Simulation summary

RbKLi2Cl4 (space group I-4) by r2SCAN+rVV10 -> computed band gap 5.58 eV
monoclinic Si4HBr (space group P2/m) by r2SCAN+D4 -> E_exf 8.8 meV/Å^2
InAlP2 (space group Cm) by DD-r2SCANH with spin-orbit coupling -> DD-r²SCANH direct–fundamental gap difference Eg,dir − Eg 0.10 eV
double perovskite LiBa2ReO6 by r2SCAN meta-GGA -> density 6.99 g/cm3, E_hull (compound itself excluded from the hull) -90 meV per atom, cohesive energy of the solid 5.62 eV/atom
Th7Au3 (space group P63mc) by r2SCAN meta-GGA -> cell volume per atom 29.6 Å³/atom
rhombohedral MnAs2O7 (space group R-3) by r2SCAN+U -> enthalpy of formation -1.47 eV/atom
tetragonal ordered RbI0.8Br0.2 (space group I4/m) by r2SCAN+rVV10 -> computed band gap 4.43 eV
orthorhombic ordered Cs0.2Li0.8Cl (space group Cmc2_1) by r2SCAN+rVV10 -> net spin moment 0.00 μ_B/atom
tetragonal Sr2Fe3O4Cl2 (space group I4/mmm) by r2SCAN+U -> enthalpy of formation -2.09 eV/atom
orthorhombic RbPO3 (space group Cmcm) by r2SCAN meta-GGA -> cell volume per atom 18.7 Å³/atom; vs measured: RbPO3 (P21/c): volume 16.50 Å³/atom (diffraction)
monoclinic Rb2LuYO4 (space group P2/m) by HSE06 hybrid DFT -> computed band gap 4.99 eV
tetragonal BiInBr4 (space group I4_1/a) by optB86b-vdW -> density 4.94 g/cm3, E_hull (compound itself excluded from the hull) 84 meV per atom
orthorhombic LiAgMnS2 (space group Fdd2) by r2SCAN meta-GGA -> maximum altermagnetic spin splitting 0.24 eV, mean altermagnetic spin-splitting energy ⟨ΔE⟩ 0.047 eV, altermagnetic (AM) stabilisation energy ΔE = min(E_non-AM) − min(EAM) 50.1 meV per magnetic atom
cubic Ba2YAsO6 (space group Fm-3m) by DD-r2SCANH with spin-orbit coupling -> DD-r²SCANH direct–fundamental gap difference Eg,dir − Eg 0.06 eV
cubic perovskite SrPdH3 by DFT (PBE) -> density 5.75 g/cm3, E_hull (compound itself excluded from the hull) -112 meV per atom, cohesive energy of the solid 2.94 eV/atom, total density of states (TDOS) at EF 0.14 per eV per atom
rhombohedral K3BiBr6 (space group R3) by r2SCAN+rVV10 -> density 3.55 g/cm3, E_hull (compound itself excluded from the hull) 37 meV per atom, cohesive energy of the solid 2.94 eV/atom